First-principles data

formula & space group & system & functional & remark & result & measured \\
\hline
La2ScZn3Ga4 & C222 & Au substituting for Zn (4-fold site), 1 in 9 & GGA-PBEsol & - & mean density of states in a window of roughly ±0.4 eV centred on EF 0.467 states/eV per atom & - \\
Hf3Si2 & #127 & - & HSE06 & - & mean density of states in a window of roughly ±0.4 eV centred on EF 0.501 states/eV per atom & - \\
Pd9MnHf2 & #123 & Sc atom occupying a Hf lattice site, 1/4 substitution & r²SCAN & - & mean density of states in a window of roughly ±0.4 eV centred on EF 0.547 states/eV per atom; spin polarization around the Fermi energy -0.08 %; net magnetic moment of the simulation cell (spin only) 9.195 μ_B; maximum site-projected spin moment 4.351 μ_B & - \\
NbTaN2 & #150 & - & r²SCAN & - & mean density of states in a window of roughly ±0.4 eV centred on EF 0.114 states/eV per atom & - \\
Cr5V3 & #123 & neutral missing Cr atom (next to 9 Cr and 5 V), calculated in a cell of 32 atoms & GGA-PBEsol & - & mean density of states in a window of roughly ±0.4 eV centred on EF 0.851 states/eV per atom & - \\
PdMg5 & #157 & Pt atom occupying a Pd lattice site, 1/12 substitution & HISS & - & mean density of states in a window of roughly ±0.4 eV centred on EF 0.320 states/eV per atom & - \\
L12 Cu3Au & - & Re atom occupying an Au lattice site, 1/8 substitution & r2SCAN+SOC & - & mean density of states in a window of roughly ±0.4 eV centred on EF 0.347 states/eV per atom & - \\
PtCa2Si & #160 & - & HSE06 & - & mean density of states in a window of roughly ±0.4 eV centred on EF 0.519 states/eV per atom & - \\
Zn3La4Si5 & #187 & Hg atom occupying a Zn lattice site (site 2 of 2), 1/9 substitution & HSE06 & - & mean density of states in a window of roughly ±0.4 eV centred on EF 0.374 states/eV per atom & - \\
TaZr5Ge4 & #83 & - & OFR2 & - & mean density of states in a window of roughly ±0.4 eV centred on EF 0.632 states/eV per atom & - \\
Hf3Te2 & #139 & Sn atom occupying a Hf lattice site (10-fold site), 1/15 substitution & rVV10 & - & mean density of states in a window of roughly ±0.4 eV centred on EF 0.582 states/eV per atom & - \\
L12 GaFe3 & #221 & - & vdW-DF2 & - & mean density of states in a window of roughly ±0.4 eV centred on EF 0.749 states/eV per atom; spin polarization around the Fermi energy -13.35 %; maximum site-projected spin moment 2.282 μ_B & GaFe3 (Fm-3m): ordered moment 1.7 μB (for Fe) \\
Zr3SiO & #63 & Pb atom occupying a Zr lattice site (site 2 of 2), doped with 8.33% lead & HSE06 & - & mean density of states in a window of roughly ±0.4 eV centred on EF 0.388 states/eV per atom & - \\
Ir5ZrP & #123 & - & r2SCAN+SOC & - & mean density of states in a window of roughly ±0.4 eV centred on EF 0.550 states/eV per atom & - \\
Nb4ZnC2P & P-6m2 & Au substituting for Zn, 1 in 4 & r2SCAN+D3(BJ)-ATM & - & mean density of states in a window of roughly ±0.4 eV centred on EF 0.311 states/eV per atom & - \\
AlPt2Ti & #123 & neutral missing Al atom, calculated in a cell of 32 atoms & HSE06 & - & mean density of states in a window of roughly ±0.4 eV centred on EF 0.455 states/eV per atom & - \\
Al5Ga3N7As & #8 & neutral missing Al atom (site 5 of 5), calculated in a cell of 32 atoms & GGA-PBEsol & - & mean density of states in a window of roughly ±0.4 eV centred on EF 0.220 states/eV per atom & - \\
CuRu6Ta5 & #71 & - & r²SCAN & - & mean density of states in a window of roughly ±0.4 eV centred on EF 0.710 states/eV per atom & - \\
ScUS3 & #63 & Sb atom occupying a S lattice site (site 1 of 2), doped with 8.33% antimony & GGA-PBEsol & - & mean density of states in a window of roughly ±0.4 eV centred on EF 1.297 states/eV per atom; spin polarization around the Fermi energy 78.75 %; net magnetic moment of the simulation cell (spin only) 9.302 μ_B; maximum site-projected spin moment 1.960 μ_B & - \\
MoTiSi3C5 & #156 & vanadium atom occupying a Mo lattice site, 1/4 substitution & GGA-PBEsol & - & mean density of states in a window of roughly ±0.4 eV centred on EF 0.302 states/eV per atom & - \\
WMo15 & Cmmm & neutral H interstitial, 32-atom cell & r2SCAN+SOC & - & mean density of states in a window of roughly ±0.4 eV centred on EF 0.600 states/eV per atom & - \\
Al4CoRu3 & #123 & Ga atom occupying a Co lattice site, 1/4 substitution & r²SCAN & - & mean density of states in a window of roughly ±0.4 eV centred on EF 0.601 states/eV per atom & - \\
Pd3PtMg2 & #65 & neutral missing Pd atom (next to 4 Mg, 4 Pd and 4 Pt), calculated in a cell of 36 atoms & r2SCAN+D3(BJ)-ATM & - & mean density of states in a window of roughly ±0.4 eV centred on EF 0.455 states/eV per atom & - \\
Ti6Cd2P & P-62m & - & rMS-RPBEl & - & mean density of states in a window of roughly ±0.4 eV centred on EF 1.295 states/eV per atom & - \\
D024 Pt3Zr & #194 & Ta atom occupying a Zr lattice site (site 2 of 2), 1/8 substitution & WC & - & mean density of states in a window of roughly ±0.4 eV centred on EF 0.269 states/eV per atom & - \\
Hf4N5 & #87 & P atom occupying a N lattice site (4-fold site), 1/20 substitution & BEEF-vdW & - & mean density of states in a window of roughly ±0.4 eV centred on EF 0.195 states/eV per atom & - \\
Ir4MgSr2Sb3 & #115 & neutral missing Sr atom, calculated in a cell of 30 atoms & HSE06 & - & mean density of states in a window of roughly ±0.4 eV centred on EF 0.387 states/eV per atom & - \\
BaRh2SnAs & I4mm & P substituting for As, 1 in 5 & GGA-PBEsol & - & mean density of states in a window of roughly ±0.4 eV centred on EF 0.485 states/eV per atom & - \\
molybdenum monoarsenide & #156 & - & GGA-PBEsol & - & mean density of states in a window of roughly ±0.4 eV centred on EF 0.470 states/eV per atom & - \\
PtCaGe & #14 & - & mBEEF & - & mean density of states in a window of roughly ±0.4 eV centred on EF 0.266 states/eV per atom & - \\
Au3Ir2Hf3 & #189 & neutral antisite Hf on the Ir sublattice, calculated in a cell of 24 atoms & optB86b-vdW & doubtful & mean density of states in a window of roughly ±0.4 eV centred on EF 0.594 states/eV per atom & - \\
CaAg6Ga4 & P-6m2 & Pb substituting for Ag (10-fold site), 1 in 18 & GGA-PBEsol & - & mean density of states in a window of roughly ±0.4 eV centred on EF 0.332 states/eV per atom & - \\